crystal, space group, case, functional, result, experimental value
ordered Ge₂.₅Si₀.₅N₄, No. 166, uniaxial strain ε = -2.4% along [11̄00], r²SCAN, lattice constant a 5.668 Å; length of lattice vector c 14.12 Å; crystal density 6.285 g/cm^3; mean nearest-neighbour (NN) spacing 1.895 Å; minimum distance from Ge to its nearest neighbors 1.869 Å; largest Ge–ligand distance in the first coordination shell 1.993 Å, -
AlSi₂O₆, No. 21, -, GGA-PBEsol, lattice constant a 5.097 Å; cell length b 9.193 Å; length of lattice vector c 5.797 Å; crystal density 2.190 g/cm^3; mean nearest-neighbour (NN) spacing 1.626 Å, -
TmHo₃Mn₈, No. 8, -, GGA-PBE, lattice constant a 9.051 Å; cell length b 5.325 Å; length of lattice vector c 8.283 Å; lattice angle β of the conventional cell 90.10 deg, -
RhPtCu₃Al₁₀, No. 6, -, GGA-PBEsol, lattice constant a 5.041 Å; cell length b 4.250 Å; length of lattice vector c 11.65 Å; crystal density 5.126 g/cm^3; mean nearest-neighbour (NN) spacing 2.508 Å; lattice angle β of the conventional cell 100.2 deg, -
rock-salt AlN, -, uniaxial strain ε = +2% along [111], GGA-PBEsol, lattice constant a 4.078 Å; crystal density 4.014 g/cm^3; mean nearest-neighbour (NN) spacing 2.039 Å; minimum distance from N to its nearest neighbors 2.039 Å; largest N–ligand distance in the first coordination shell 2.039 Å; mean transverse strain ε_trans -0.136 %, "unstrained AlN (point group 6mm, P63mc): density 3.26 g/cm³; unstrained AlN (rocksalt, Fm-3m): a = 4.04 Å"
PbTi2SnO6, P4/mmm, at 1.5 GPa, r²SCAN, lattice constant a 3.915 Å; length of lattice vector c 7.830 Å; crystal density 7.160 g/cm^3; mean nearest-neighbour (NN) spacing 2.116 Å; minimum distance from O to its nearest neighbors 1.947 Å; largest O–ligand distance in the first coordination shell 1.968 Å, -
ordered CoGe₀.₂₅Si₀.₇₅, No. 146, at a pressure of 2.5 GPa, GGA-PBE, lattice constant a 6.297 Å; length of lattice vector c 7.772 Å; crystal density 7.328 g/cm^3; mean nearest-neighbour (NN) spacing 2.325 Å; minimum distance from Ge to its nearest neighbors 2.363 Å; largest Ge–ligand distance in the first coordination shell 2.776 Å, -
ordered InGa₀.₅Al₀.₅S₃, No. 187, -, GGA-PBE, lattice constant a 3.997 Å; length of lattice vector c 15.50 Å; crystal density 4.016 g/cm^3; mean nearest-neighbour (NN) spacing 2.461 Å; minimum distance from Ga to its nearest neighbors 2.308 Å; largest Ga–ligand distance in the first coordination shell 2.543 Å, -
LiFeVF6, P42nm, -, PBE+U, lattice constant a 4.749 Å; length of lattice vector c 9.506 Å, -
ordered In₀.₇₅Ga₀.₂₅AlO₃, No. 146, at a pressure of 10 GPa, GGA-PBEsol, lattice constant a 5.020 Å; length of lattice vector c 26.07 Å; crystal density 6.251 g/cm^3; mean nearest-neighbour (NN) spacing 1.895 Å; minimum distance from O to its nearest neighbors 1.845 Å; largest O–ligand distance in the first coordination shell 2.257 Å, -
C49 TiSi2, Cmcm, -2% uniaxial strain along [010], GGA-PBE, lattice constant a 3.566 Å; cell length b 13.31 Å; length of lattice vector c 3.591 Å; crystal density 4.056 g/cm^3; mean nearest-neighbour (NN) spacing 2.510 Å; minimum distance from Ti to its nearest neighbors 2.591 Å, "TiSi2 (Cmcm): a = 3.55, b = 13.49, c = 3.55 Å (film, X-ray diffraction, on the paper's own axes); unstrained TiSi2 (C49, Cmcm): density 3.9 g/cm³"
CaMg₂Sb₂, No. 164, uniaxial strain ε = +1% along [112̄0], GGA-PBE, lattice constant a 4.690 Å; length of lattice vector c 7.566 Å; crystal density 3.803 g/cm^3; mean nearest-neighbour (NN) spacing 2.950 Å; minimum distance from Ca to its nearest neighbors 3.271 Å; largest Ca–ligand distance in the first coordination shell 3.291 Å, "unstrained CaMg2Sb2 (Al2CaSi2 type, P-3m1): density 3.95 g/cm³ (direct density measurement); unstrained CaMg2Sb2 (P-3m1): a = 4.649, c = 7.561 Å (polycrystal, powder X-ray diffraction)"
ordered Mg₀.₅Zn₀.₅O, No. 5, uniaxial strain ε = +1.5% along [010], GGA-PBEsol, lattice constant a 4.545 Å; cell length b 13.81 Å; length of lattice vector c 4.545 Å; crystal density 4.251 g/cm^3; mean nearest-neighbour (NN) spacing 1.971 Å; minimum distance from Mg to its nearest neighbors 1.966 Å, -
Pt2Pd2Si3Ge, Pm, -, GGA-PBE, lattice constant a 5.677 Å; cell length b 3.597 Å; length of lattice vector c 6.110 Å; crystal density 10.11 g/cm^3; mean nearest-neighbour (NN) spacing 2.455 Å; lattice angle β of the conventional cell 90.32 deg, -
Li₂TiWF₁₂, No. 166, (0001)-plane biaxial strain: -3%, PBE+D3(BJ), lattice constant a 5.560 Å; length of lattice vector c 27.31 Å; crystal density 3.227 g/cm^3; mean nearest-neighbour (NN) spacing 1.818 Å; minimum distance from F to its nearest neighbors 1.772 Å; largest F–ligand distance in the first coordination shell 1.876 Å, -
YSc₆InN₈, No. 12, uniaxial strain ε = +2.4% along [001], GGA-PBE, lattice constant a 10.29 Å; cell length b 4.585 Å; length of lattice vector c 9.379 Å; crystal density 4.939 g/cm^3; mean nearest-neighbour (NN) spacing 2.251 Å; minimum distance from N to its nearest neighbors 2.205 Å, -